First-principles data

BLYP predicts that Heusler AlCo₂Ta (+1% biaxial strain parallel to (001)) has a DOS near E_F (about ±0.2 eV) of 0.381 states/eV per atom, a Fermi velocity averaged over the Fermi surface of 3.047 10⁵ m/s, a spin polarisation near the Fermi level of 28.66 % and a highest spin moment of any atom of 0.996 μB. Experimentally, unstrained AlCo2Ta (Fm-3m) has an ordered moment of 0.75 μB (for Co).
rMS-RPBEl gives Mo₃Nb₂Ta (space group P2/m, monoclinic) (-0.5% biaxial strain parallel to (001)) a DOS near E_F (about ±0.2 eV) of 0.649 states/eV per atom.
DFT-PBEsol predicts that Sc₆O (space group P-31m, trigonal) (-3.6% biaxial strain parallel to (0001)) has a DOS near E_F (about ±0.2 eV) of 1.511 states/eV per atom, an elastic strain energy of 28.38 meV per atom and a mean in-plane normal stress in the tension-positive convention of -6.393 GPa.
r2SCAN+SOC predicts that LaLi5 (space group F-43m) has a DOS near E_F (about ±0.2 eV) of 0.566 states/eV per atom.